DFT-LDA run on hexagonal Fe₃Ge finished: density of states within about 0.4 eV of the Fermi level = 1.016 states/eV per atom, spin polarisation near the Fermi level = -27.58 %, largest spin moment on one atom = 2.055 μB [observed: ordered moment 2 μB (hexagonal kagome, Mn3Sn type, for Fe)]
HSE06 hybrid DFT run on PbSnSeTe (R-3m), As substituting for Te (next to 6 Pb), 1 in 8 (remark: doubtful) finished: substitution energy = 1.2 eV
DFT (PBEsol) run on zinc-blende BeSe (F-43m) finished: calculated widest gap near the Fermi level = 2.472 eV, calculated gap between filled and empty levels = 2.472 eV [observed: band gap 4.2 eV]
DFT-LDA run on ScInAlN3 (C2/c), neutral Al-on-In antisite, 36-atom cell, from the pure elements (remark: doubtful: it includes the strain energy of another functional's geometry) finished: defect formation energy = -2.7 eV
vdW-DF-cx run on Au7Cu2 (P-62m), (10-10) surface, 13.3 Å film (remark: doubtful: it includes the strain energy of another functional's geometry) finished: surface energy = 1.6 J/m²
r2SCAN meta-GGA run on InAlSe3, neutral Se vacancy (next to 3 Al) in a sheet, 45-atom cell (remark: doubtful) finished: electron affinity = 5.8 eV
DFT (PBEsol) run on Sn2GeSi (P-6m2), neutral Li interstitial, 32-atom cell finished: density of states within about 0.4 eV of the Fermi level = 0.200 states/eV per atom
PET-OMat-S (machine-learned potential) run on AgNiZn₄ (C2/m) finished: energy of formation = -0.1 eV per atom
v2-sregTM run on Al₃Pt (Pnma), (1 1 0) slab, 7.6 Å slab finished: density of states within about 0.2 eV of the Fermi level = 0.384 states/eV per atom
HSEsol run on MgPdGa (P-62m) finished: calculated band gap = 0.0 eV
DFT (PBEsol) run on Ag₂Au₄Cd₃ (C2/m) finished: density of states within about 0.4 eV of the Fermi level = 0.271 states/eV per atom
HSE06 hybrid DFT run on PbTe₂ (Pa3̄), (0 0 1) slab, 7.6 Å slab finished: calculated band gap = 1.4 eV
rev-vdW-DF2 run on C₂N₄Ta₃W₃ (P3m1) finished: density of states within about 0.4 eV of the Fermi level = 0.185 states/eV per atom
DFT (PBEsol) run on Ca₃Si₄Zn₂ (C2/m), (0 1 0) slab, 6.1 Å slab (remark: doubtful: the cell's symmetry or starting geometry may have kept it from a lower structure) finished: work function = 3.8 eV
DFT (PBEsol) run on TiO2-II (Pbcn), Cu substituting for Ti, 25% Cu finished: net spin moment of the cell = 0.936 μB, largest spin moment on one atom = 0.408 μB
DFT (PBEsol) run on Al₃In₃PSb₅ (P3m1), neutral indium vacancy (V_In) (next to 4 Sb), supercell size: 36 atoms, reference: pure elements (remark: doubtful: it includes the strain energy of another functional's geometry) finished: defect formation energy = 1.7 eV
PBEsol+D3 run on Ga2TeSe (Pnma), sheet, 2 layers finished: ionization potential = 5.1 eV
r2SCAN meta-GGA run on Ag₅MgY₄ (P4/mmm), neutral silver vacancy (V_Ag) (site 1 of 3), supercell size: 40 atoms, reference: pure elements finished: defect formation energy = 1.5 eV
DFT (PBEsol) run on C₅Ta₂Ti₃ (R3̄m), neutral carbon vacancy (V_C) (next to 6 Ti), supercell size: 40 atoms, reference: pure elements finished: defect formation energy = 0.8 eV
r2SCAN meta-GGA run on Pd2Au2Al (I4/mmm) finished: lattice constant a = 2.930 Å, lattice constant c = 18.18 Å, density = 13.49 g/cm³, mean distance to the nearest neighbour = 2.694 Å, shortest distance between two atoms = 2.567 Å
HSE06 hybrid DFT run on NbO₆SnTa (Cm) (remark: doubtful: two programs disagree under PBEsol) finished: calculated band gap = 3.2 eV
r2SCAN meta-GGA run on BaHInSn (P3m1), lead substituting for indium (Pb_In), 1/9 substitution finished: calculated gap between filled and empty levels = 0.000 eV
PET-OMat-S (machine-learned potential) run on AsCaMg₂P (P3m1), neutral phosphorus antisite on the arsenic site (P_As), supercell size: 45 atoms, reference: pure elements finished: defect formation energy = -0.1 eV
vdW-DF2 run on RbSbSr (P4/nmm), (1 0 1) slab, 9.3 Å slab finished: electron affinity = 1.4 eV
GAM run on CdHgSe₃TeZn₂ (Pm) finished: volume = 30 Å³ per atom
HSE06 hybrid DFT run on ordered Hg₀.₆Zn₀.₄Te (C2), (1 0 0) slab, 20.0 Å slab finished: mean distance to the nearest neighbour = 2.667 Å, distance between the film's outermost nuclei = 20.16 Å, shortest distance between two atoms = 2.459 Å
optB88-vdW run on InMnF3 (Ama2) (remark: not the ground state) finished: net moment = 1.0 μB per atom
PBEsol+DMFT run on Mn₅Si (P6̄2m), neutral silicon antisite on the manganese site (Si_Mn) (next to 9 Mn and 3 Si), 36-site supercell finished: largest lasting moment of a d shell in the paramagnet = 0.803 μB, largest instantaneous moment of a d shell = 2.135 μB
r2SCAN meta-GGA run on Au₂BaMgZn, (100)-oriented film, film thickness ~9 Å finished: work function = 3.3 eV
DFT (PBEsol) run on Sr₄Te₅Y (I4/m), (1 1 0) slab, 7.2 Å slab finished: calculated band gap = 0.0 eV
r2SCAN+SOC run on AsMgRu (P6̄2m), (101̄0) slab, 5.8 Å slab finished: work function = 4.2 eV
r2SCAN meta-GGA run on Hf₃Pd₃Zn₂ (P6₃/mcm), indium substituting for zinc (In_Zn), 1/8 substitution finished: substitution energy = -0.1 eV